Al3 Cu1 Pt1 (#156) (constrained to the CoCuAl3 lattice) was studied in PBEsol, where its phonon-induced electrical resistivity parallel to the basal plane at room temperature equals 6.190 μΩ·cm, its c-axis ρ_e-ph at room temperature equals 8.149 μΩ·cm, its electron-phonon coupling constant λ equals 0.187 and its conduction-electron mean free path at room temperature equals 23.37 nm. Within PBEsol, Hf1 O4 Sn1 (#65) is found to have a B_0 of 207 GPa. zinc-blende BeS (F-43m) (-3% uniaxial strain along [111]) was studied in PBEsol (remark: without LO-TO splitting), where its maximum zone-center phonon frequency (no LO-TO splitting) equals 611 cm⁻¹. Within LDA, Cl1 Cs4 F3 (#221) is found to have a volume per atom of 29.4 A^3/atom. Within PET-OMat-S (machine-learned potential), cassiterite (SnO2) ((001)-plane biaxial strain: +1.5%) is found to have a volume per atom of 12.9 A^3/atom. When unstrained SnO2 (P42/mnm) is measured, the volume is 11.92 Å³/atom (diffraction). zinc blende BAs (-2.25% [110] uniaxial strain) was studied in PBEsol, where its theoretical lowest direct bandgap equals 2.880 eV. In the lab, unstrained BAs (F-43m) shows a smallest direct gap of 4.12 eV (298 K, ellipsometry). Within PBEsol, hexagonal Li3P (P63/mmc) is found to have a cell parameter a of 4.201 angstrom, a lattice parameter c of 7.505 angstrom, a density of 1.500 g/cc and a nearest-neighbor distance averaged over all atoms of 2.458 angstrom. When it is measured, a = 4.273 Å (Na3As type) and the density is 1.43 g/cm³ (Na3As type, 298 K). Cd2 S1 Se1 (#115) was studied in PET-OMAD-S (machine-learned potential), where its polycrystalline shear modulus in the Voigt-Reuss-Hill approximation equals 14.99 GPa, its Hill-averaged Young's modulus equals 41.22 GPa, its maximum zone-centre vibrational frequency of the computational cell equals 264.4 cm⁻¹, its CdS–CdSe mixing energy (F-43m endmembers as reference) equals 5.216 meV atom⁻¹, its ν (Hill average) equals 0.375 and its longitudinal sound speed in the polycrystalline material equals 3.766 km/s. Ag1 C1 N1 O1 (#160) was studied in PBE0@PBE, where its theoretical bandgap energy equals 4.19 eV. Within PBEsol, F1 Na2 (#164) is found to have a density of 1.843 g/cc, a nearest-neighbor distance averaged over all atoms of 2.371 angstrom, a cell parameter a of 3.385 angstrom, a lattice parameter c of 5.898 angstrom and an average distance from the Na site to its 3 nearest neighbors of 2.371 angstrom. CrB-type CaSi (at a pressure of 8 GPa) was studied in PBEsol, where its electron-phonon coupling constant λ equals 0.241 and its conduction-electron mean free path at room temperature equals 9.142 nm. Within Stillinger-Weber (force field), zinc blende CdS (+3.6% [111] uniaxial strain) is found to have a total energy per atom referenced to zero strain of 10.89 meV atom⁻¹ and a uniaxial tensile stress (negative in compression) of 3.897 GPa.